DFT results

Within PBE, Bi1 Se1 Te1 Tl1 in C2/m is found to have an electron band mass of 0.11 mₑ.
Cd1 Pb2 Se1 Te2 in P3m1 was studied in PBE, where its volume equals 41.2 A^3/atom.
Within PBEsol, anti-rutile Ti2N (+3% uniaxial strain along [100]) is found to have an electronic density of states near the Fermi level (within about 0.2 eV) of 0.498 states/eV per atom.
Ga1 S6 Ti2 Tl1 in Pmm2 (+1.6% biaxial strain in the (001) plane, other dimensions held) was studied in LDA, where its ΔE vs. the undeformed cell equals 5.399 meV/atom and its avg. in-plane stress (+ = tension) equals 2.409 GPa.
In1 Ni6 Sn1 in P4/mmm was studied in revPBE, where its volume equals 13.5 A^3/atom.
Within HSE06@PBE, ordered Si0.5Ge2.5N4 in Pm (+1.5% shear strain between [010] and [001]) is found to have a calculated band-gap energy of 4.03 eV.
wurtzite ZnSe in P6_3mc (+1% biaxial strain in the (0001) plane) was studied in optB88-vdW, where its ΔE vs. the undeformed cell equals 1.831 meV/atom and its avg. in-plane stress (+ = tension) equals 1.265 GPa.
Within SevenNet-0 (machine-learned potential), Cl1 P1 Sc2 in Fmmm (remark: doubtful: it relaxed to a cell whose proportions differ from the given one's by over 8%) is found to have a minimum optical phonon frequency ω_min at the Γ point (imaginary modes negative) of -110.6 cm^-1.
Ge1 Si1 Ti1 Zr1 in Pmm2 was studied in PET-MAD-S 1.6 (machine-learned potential) (remark: without LO-TO splitting), where its top zone-centre optical mode equals 365 cm^-1.
CaBaTi2O6 in P4/mmm was studied in PBE, where its electron band mass equals 0.59 mₑ.
Within PBE, Ge1 Hf1 O4 in P2/c is found to have a formation enthalpy of -2.49 eV per atom.
Within rev-vdW-DF2, MnI2 in C2/m (-1.6% uniaxial strain along [010]) is found to have a direction-averaged hole mass m_h (harmonic mean) of 0.633 mₑ, a max. atomic spin moment m_s of 4.289 μB, a ΔE vs. the undeformed cell of 1.234 meV/atom and a tension-positive uniaxial stress of -0.752 GPa. Measurements on unstrained MnI2 (hexagonal, P-3m1) find an ordered moment of 4.6 μB (for Mn, neutron diffraction).
Within PET-OMAD-S (machine-learned potential), hexagonal close-packed Pd (+1% biaxial strain in the (10-10) plane) is found to have a minimum optical phonon frequency ω_min at the Γ point (imaginary modes negative) of 69.48 cm^-1.
Be1 O2 Zn1 in I-42d was studied in PBE0@PBE, where its calculated band-gap energy equals 5.17 eV.
Within PBEsol, Ba1 Ni2 O8 P2 in R-3 (+0.5% biaxial strain in the (10-10) plane) is found to have a net magnetic moment μ of 0.00 μB/atom.
C3 Ge1 Sn4 in R3m was studied in rev-vdW-DF2, where its mass per unit volume equals 6.371 g cm⁻³, its avg. NN distance r_NN equals 2.256 Å, its length of lattice vector a equals 3.717 Å, its c equals 38.14 Å and its mean radius of the first coordination shell around the tin site equals 2.241 Å.
Within revPBE, K6ZnSe4 in P63mc (+1.5% biaxial strain in the (0001) plane) is found to have a calculated direct band gap of 1.922 eV.
Br2 N2 Sr2 Ti1 in I4/mmm (-1.6% uniaxial strain along [001]) was studied in PBE, where its volume equals 21.3 A^3/atom.
Within LDA (VWN), an ultrathin sheet of Se2 Zr1 is found to have a calculated direct band gap of 1.032 eV.
Within PBEsol, hcp Re in P63/mmc is found to have a volume of 14.6 A^3/atom. As measured, it has a volume of 14.71 Å³/atom (diffraction).
Cu1 Ti1 in P4/nmm (-4.5% biaxial strain in the (001) plane) was studied in WC, where its electronic density of states near the Fermi level (within about 0.2 eV) equals 0.547 states/eV per atom and its average Fermi velocity equals 4.417 10⁵ m/s.
As1 B2 N1 in P-6m2 (on the lattice of B2NP) was studied in r²SCAN+rVV10, where its electronic density of states near the Fermi level (within about 0.2 eV) equals 0.002 states/eV per atom.
Within PBEsol, Cd5MgS2Se4 in P3m1 is found to have an electron band mass of 0.10 mₑ.
Within TPSS, LiInO2 in R-3m (remark: doubtful: it includes the strain energy of another functional's geometry) is found to have a formation enthalpy of -1.68 eV per atom.
Within r2SCAN, Al1 Cu6 Ir1 in R-3m is found to have a volume of 12.2 A^3/atom.
Fe1 Mn1 Nb2 in P4/mmm was studied in WC, where its calculated band-gap energy equals 0.00 eV.
Ag1 Ni1 in P6_3/mmc was studied in PBEsol (remark: doubtful), where its electronic density of states near the Fermi level (within about 0.2 eV) equals 1.010 states/eV per atom and its spin polarization ratio near the Fermi energy equals -41.74 %.
Within GFN1-xTB (tight binding), Bi2 Te3 in R-3m is found to have a bulk modulus B_0 of 63 GPa. Experimentally, Bi2 Te3 (R-3m) has a bulk modulus of 28.1 GPa (powder, equation-of-state fit below 3.2 GPa).
Within PBE+U, Li1 Ni1 O4 Zr1 in Pmc2_1 is found to have a max. atomic spin moment m_s of 1.300 μB.
Within PET-OMat-S (machine-learned potential), InAlN2 in I-42d is found to have a ΔE relative to Cm of -64.20 meV/atom.
Within PBE, C2 Hf1 Si1 in R3m (remark: doubtful) is found to have an electron band mass of 0.64 mₑ.
Within GW (G0W0 from PBE), zinc-blende BP (+2.4% biaxial strain in the (001) plane) is found to have a calculated band-gap energy of 1.54 eV. Experimentally, unstrained BP (F-43m) has a band gap of 2.02 eV.